Computed values

When wurtzite CdO is calculated with HSE (remark: without LO-TO splitting), the maximum zone-center phonon frequency (no LO-TO splitting) is 456 cm^-1. When CdO (rocksalt, Fm-3m) is measured, the highest zone-centre phonon is 262 cm⁻¹ (infrared measurements).
When CsAlC2S3O3 (#1) is calculated with GGA-PBEsol (remark: doubtful: the cell and its end members may not have kept one structure), the excess enthalpy over a mechanical mixture of R-3 CsAlC2O6 and R-3 CsAlC2S6 is 55.72 meV atom⁻¹.